Simulation summary

In2Ga3AsN6 (space group P3m1) by PET-OMAD-S (machine-learned potential) -> elastic modulus C44 50.63 GPa, νH 0.356, isotropic aggregate VP 5.686 km/s, polycrystalline transverse sound velocity 2.688 km/s, Debye temperature from elastic wave velocities 380.6 K
WMo2N3 (space group C2/m), +3% biaxial strain in the (001) plane by PET-MAD-S 1.6 (machine-learned potential) -> atomic volume 10.3 Å3/atom
Sn2PbSi5 (space group Pm, #6), (001) biaxial strain, ε = +3.6% by DFT-LDA -> density of states within about 0.2 eV of the Fermi energy 0.063 states/eV per atom
Sc2Ge2Te5 (space group P-3m1, #164), (0001) biaxial strain, ε = +4.5% by rev-vdW-DF2 -> elastic strain energy 27.50 meV/atom, mean in-plane normal stress in the tension-positive convention 3.239 GPa
Fe2PBr (space group R3m, #160) by DFT (PBE) -> atomic volume 18.4 Å3/atom
cubic perovskite CsPbBr3 by WC (remark: doubtful: it includes the strain energy of another functional's geometry) -> heat of formation -1.38 eV/atom
FeSi-type RuSi (space group P213), at 6 GPa by GW (G0W0 from PBE) (remark: doubtful: the step to a band edge, which was taken from another method's bands, may not hold here) -> calculated minimum vertical band gap 0.429 eV [observed: RuSi (P213) at ambient pressure: band gap = 0.26 eV (electrical transport)]
LaOBiS2, two-dimensional (2D) nanosheet, isotropic in-plane strain of +1% by HSE06@PBE -> electron affinity (EA) 4.28 eV
HfSiC2 (space group R3m, #160) by r2SCAN meta-GGA (remark: doubtful: the cell is unstable against strain in DFT) -> G_VRH 37.86 GPa, modulus of elasticity (Hill average) 105.8 GPa, elastic modulus C11 302.1 GPa, elastic modulus C12 91.72 GPa, elastic modulus C13 97.30 GPa, elastic modulus C33 384.9 GPa
WS2, sheet, +2% biaxial strain in its plane by r2SCAN meta-GGA -> calculated band gap 1.42 eV
Pb2Hg2SSe3 (space group Pm, #6) by PET-OMat-S (machine-learned potential) -> minimum optical phonon frequency ω_min at the Γ point (imaginary modes negative) 25.80 cm⁻¹
Ti3Hf2C2N3 (space group Imm2, #44) by DFT-LDA -> density of states within about 0.2 eV of the Fermi energy 0.346 states/eV per atom